Simulation summary

Hf3P2S3 in P-62m
functional: PBE
volume per atom: 19.4 A^3/atom

InGa2P2As in Imm2
functional: PBEsol+D3(BJ)
directionally averaged hole effective mass (harmonic mean): 0.138 m₀

MgCdGa4O8 in F-43m, +2% biaxial strain in the (001) plane, other dimensions held
functional: PBE
mean nearest-neighbor separation: 2.049 Å
shortest Mg–X distance (X in the first shell): 2.074 Å
first-shell Mg bond distance (max.): 2.074 Å

In2Cu3Ag in Amm2, -1.2% biaxial strain parallel to (001)
functional: PBEsol
first-shell Ag bond distance (max.): 3.218 Å
out-of-plane strain ε⊥ for the (001) orientation: 1.610 %

Sn2MgO3 in P21/m, +2.4% uniaxial deformation along [010]
functional: PET-OMat-S+D3(BJ) (machine-learned potential)
volume per atom: 17.1 A^3/atom

chalcopyrite copper gallium diselenide, at p = 1 GPa
functional: HSE06
calculated min. direct gap: 1.215 eV
experimental value: CuGaSe2 (I-42d) at ambient pressure: band gap = 1.68 eV (bulk)

Zr4WC5 in R-3m
functional: PBEsol
unit cell dimension a: 3.249 Å
c-axis length: 39.85 Å
calculated density: 8.323 g/cc
mean nearest-neighbor separation: 2.282 Å

GaAlO3 in R3c, +2% (11-20) biaxial strain, out-of-plane dimension fixed
functional: PBEsol
calculated min. direct gap: 3.550 eV
experimental value: GaAlO3 (alloy, R-3c): band gap = 6.45 eV (film, XPS energy-loss onset)

AgBP2S6, sheet
functional: PBE
unit cell dimension a: 5.547 Å
lattice parameter b: 12.21 Å
mean nearest-neighbor separation: 2.047 Å
geometric thickness (center to center of the outermost atoms): 3.573 Å
shortest P–X distance (X in the first shell): 1.979 Å
first-shell P bond distance (max.): 2.191 Å

ordered Si1.5Ge1.5N4 in C2
functional: PET-MAD-S 1.6 (machine-learned potential)
bulk modulus: 242 GPa

Zr4CAs4 in I4/mmm, +1.5% biaxial strain parallel to (001)
functional: PET-MAD-S 1.6 (machine-learned potential)
volume per atom: 26.6 A^3/atom

Hf3S4Se2 in P-3m1, +2% biaxial strain in the (0001) plane
functional: rev-vdW-DF2
calculated energy gap: 0.43 eV